At the PBE+D3(BJ) level, tetragonal SrAg2Si2 in I4/mmm, No. 139 shows a DOS near E_F (about ±0.2 eV) of 0.292 states/eV per atom.

According to GFN1-xTB (tight binding), rhombohedral Ga6AlP3As4 in R3m, No. 160 (+2% biaxial strain parallel to (0001)) has a strain energy per atom of 7.323 meV/atom and a direction-averaged in-plane stress σ_ip (positive for tension) of 2.467 GPa.

At the GGA-PBEsol level, trigonal ZnSnSSe in P3m1, No. 156 shows a formation energy per atom of -0.5 eV per atom.

According to GGA-PBE, FeAl in Pm-3m (+2% biaxial strain in the (110) plane) has a DOS near E_F (about ±0.2 eV) of 1.113 states/eV per atom, an average Fermi velocity of 3.037 10⁵ m/s, a spin polarisation in the vicinity of the Fermi level of -75.34 % and a maximum site-projected spin moment of 0.749 μB. Experiment gives unstrained FeAl (Pm-3m) an ordered moment of 0 μB (for Fe).

At the GGA-PBEsol level, tetragonal CuAl3 in P4/mmm, No. 123 (remark: without LO-TO splitting) shows a maximum zone-center phonon frequency (no LO-TO splitting) of 292 1/cm.

At the SevenNet-l3i5 (machine-learned potential) level, hexagonal CdS shows a Hill shear modulus of 15.06 GPa, a VRH Young's modulus of 41.27 GPa, a single-crystal elastic constant C11 of 74.11 GPa, a single-crystal elastic constant C12 of 45.60 GPa, a single-crystal elastic constant C13 of 38.80 GPa and a single-crystal elastic constant C33 of 83.91 GPa. Experiment gives it a shear modulus of 15 GPa, a Young's modulus of 42 GPa (hexagonal, 293 K, polycrystal average from single-crystal data), a C11 of 86.5 GPa (greenockite, single crystal, 298 K), a C12 of 58.1 GPa (hexagonal, single crystal, constant electric field), a C13 of 47.5 GPa (hexagonal, single crystal, 298 K) and a C33 of 94.1 GPa (hexagonal, single crystal, 298 K).

At the GGA-PBEsol level, trigonal ordered Cd0.5Zn0.5S in P3m1, No. 156 (uniaxially strained by +3% along [11-20]) shows a harmonic average of the effective mass of holes over crystal directions of 0.364 m0.

According to GGA-PBEsol, B2 NiAl in Pm-3m, No. 221 (-1.5% biaxial strain parallel to (111)) has an atomic volume of 11 Å³/atom. Experiment gives unstrained NiAl (Pm-3m) a volume of 11.96 Å³/atom (diffraction).

At the GGA-PBEsol level, tetragonal LuYAl2O6 in P4/mmm, No. 123 shows a harmonic average of the effective mass of holes over crystal directions of 0.729 m0.

According to GGA-PBEsol, rhombohedral ordered NiGe0.25Si0.75 in R3, No. 146 (-1% biaxial strain parallel to (0001)) has an atomic volume of 11 Å³/atom.

At the GGA-PBE level, In4SbAs2P in P-42m shows an atomic volume of 30 Å³/atom.

At the revTPSS level, Ti5Al2C3 MAX phase (under biaxial strain of +3% in the (0001) plane, other dimensions fixed) shows a calculated band-gap energy of 0.0 eV.

At the GGA-PBEsol level, Hf2SC MAX phase shows an atomic volume of 15 Å³/atom.

At the SCAN level, monoclinic GaAlO3 in Cm, No. 8 shows a harmonic average of the effective mass of holes over crystal directions of 3.687 m0.

According to HSE06, InGaAlP3 in Imm2 has a calculated minimum direct band gap of 2.215 eV.

At the SevenNet-l3i5 (machine-learned potential) level, Al3Ga2P3Sb2 in R3m shows an atomic volume of 24 Å³/atom.